DFT results

Sr<sub>2</sub>PtWO<sub>6</sub> (space group #87) | MACE-MPA-0 (machine-learned potential) | lowest optical phonon at the zone centre (negative if imaginary): -126.3 cm⁻¹
Zr<sub>2</sub>SnPtS<sub>8</sub> (space group #12), biaxially strained by +1.2% in the (100) plane | PET-OMAD-S (machine-learned potential) | energy relative to the unstrained cell: 1.422 meV/atom | mean in-plane stress, positive in tension: 0.870 GPa
In2AlN3 (space group Cmc21), -2.4% biaxial strain in the (100) plane, other dimensions held | DFT-PBE | mean distance to the nearest neighbour: 1.969 Å | shortest distance from In to its first shell of neighbours: 2.150 Å | longest distance from In to its first shell of neighbours: 2.163 Å
ZnScAlO<sub>4</sub> (space group #160), pressurized to 4 GPa | DFT-PBEsol | lattice constant a: 3.196 Å | lattice constant c: 25.11 Å | density: 4.517 g/cm³ | mean distance to the nearest neighbour: 1.912 Å
ZnCd<sub>3</sub>S<sub>4</sub> (space group #6), P1 ordered phase, 42% dissimilar pairs | AM05 | energy of formation: -0.63 eV per atom
TaNbVN<sub>3</sub> (space group #156), uniaxial [1-100] strain of -1% | DFT (LDA) | mean transverse strain: 0.225 %
ZrNi<sub>4</sub>As<sub>2</sub> (space group #136), biaxially strained by -1% in the (001) plane | PET-MAD-S 1.6 (machine-learned potential) | energy relative to the unstrained cell: 1.712 meV/atom | mean in-plane stress, positive in tension: -2.112 GPa
matlockite-type BaFCl (space group #129), pressurized to 2 GPa | DFT (r2SCAN) | hole mass (harmonic mean over directions): 1.484 m_e | melting point: 1413 K [measured: BaFCl (PbFCl type, P4/nmm) at ambient pressure: melting point 1281 K]
LuH<sub>2</sub> (space group #225), cell parameters taken from LaH<sub>2</sub> | DFT (LDA) | calculated band gap: 0.00 eV [measured: unstrained LuH2 (cubic fluorite, Fm-3m): band gap 0 eV (metallic, no gap)]
LaY (space group #187), biaxially strained by +3.6% in the (0001) plane | DFT-PBEsol | mean Fermi velocity: 2.773 10⁵ m/s | mean in-plane stress, positive in tension: 2.059 GPa
CuO<sub>2</sub> (space group #227) | SevenNet-0 (machine-learned potential) | volume: 11.7 Å³ per atom [measured: CuO2 (Fmmm): volume 18.93 Å³/atom (diffraction)]
ScIn<sub>2</sub>GaN<sub>4</sub> (space group #156), pressurized to 10 GPa | DFT-PBE | change in volume: -6.284 %
CdZnO<sub>2</sub> (space group #156), biaxially strained by +0.75% in the (0001) plane | hybrid DFT (HSE06) | calculated band gap: 1.47 eV
fluorite-type PtGa<sub>2</sub> | DFT-PBEsol | volume: 17.3 Å³ per atom [measured: volume 17.21 Å³/atom (diffraction)]
CaCd<sub>2</sub>As<sub>2</sub> (space group #164) | PBEsol+D3(BJ) (remark: without LO-TO splitting) | top optical phonon: 199 cm⁻¹
Sc6MgCdC2 (space group Fm-3m), +1.5% biaxial strain in the (001) plane | MACE-MPA-0 (machine-learned potential) | energy relative to the unstrained cell: 4.235 meV/atom | mean in-plane stress, positive in tension: 2.304 GPa